manganese(II) oxide (MnO) (space group Cmc2<sub>1</sub>) was studied in HSE12s (remark: doubtful: it relaxed to a cell whose proportions differ from the given one's by over 8%), where its magnetic moment equals 0.0 μB/atom.

Within PBEsol, Sn2Pt2S7Te (space group Cm) is found to have a formation energy of -0.4 eV/atom.

AgY<sub>4</sub>Zn (space group P4/mmm) was studied in PBEsol, where its formation energy equals -0.2 eV/atom.

SnTa (space group I4/mmm) was studied in PBEsol, where its volume equals 22 Å³/atom.

Ti2SSe3 (space group P-1) was studied in LDA (remark: doubtful: it includes the strain energy of another functional's geometry), where its formation energy equals -1.2 eV/atom.

Ga<sub>4</sub>In<sub>2</sub>PSb<sub>5</sub> (space group Cm) was studied in PET-OMAD-S (machine-learned potential), where its volume equals 29 Å³/atom.

Within HSE06, AuClRb<sub>2</sub> (space group Fm-3m) (on the lattice of Cs2AuCl) is found to have a mean distance to the nearest neighbour of 3.720 Å and a mean distance from the Rb site to its 8 nearest neighbours of 3.720 Å.

chalcopyrite beryllium silicon nitride (space group I-42d) (at 7.5 GPa) was studied in DSH, where its computed band gap equals 5.7 eV.

Within Stillinger-Weber (force field), 6H-zinc sulfide (at 4.5 GPa) is found to have a volume of 19 Å³/atom. Experimentally, ZnS (10-layer polytype, P63mc) at ambient pressure has a volume of 19.76 Å³/atom (diffraction).

Within MACE-MPA-0 (machine-learned potential), CaO<sub>5</sub>Zn<sub>4</sub> (space group I4/mmm) (remark: without LO-TO splitting) is found to have a highest zone-center phonon of 534 cm-1.

Within HSE06, rubidium hexafluorotantalate (RbTaF<sub>6</sub>) (space group Fm-3m) (remark: without LO-TO splitting) is found to have a highest zone-center phonon of 704 cm-1.

Within HISS, ordered Mg<sub>0.5</sub>Zn<sub>0.5</sub>Se (space group R-3m) is found to have a lowest optical phonon at the zone centre (negative if imaginary) of 55.42 cm⁻¹.

Within r2SCAN+rVV10, ordered Sn<sub>1.5</sub>Si<sub>1.5</sub>N<sub>4</sub> (space group R-3m) is found to have a hole mass (harmonic mean over directions) of 1.076 m_e.

Within PET-OMAD-S (machine-learned potential), C<sub>6</sub>HfTa<sub>4</sub>V (space group P-3m1) is found to have a formation energy of -0.7 eV/atom.

Within PBEsol, gallium arsenate (GaAsO<sub>4</sub>) (space group Cmmm) (remark: doubtful) is found to have a mean electronic relative permittivity of 4.714 and a long-wavelength refractive index (mean over directions) of 2.171.

Within rVV10, Sc2Se2Te (space group R-3m) is found to have a lowest optical phonon at the zone centre (negative if imaginary) of 59.18 cm⁻¹.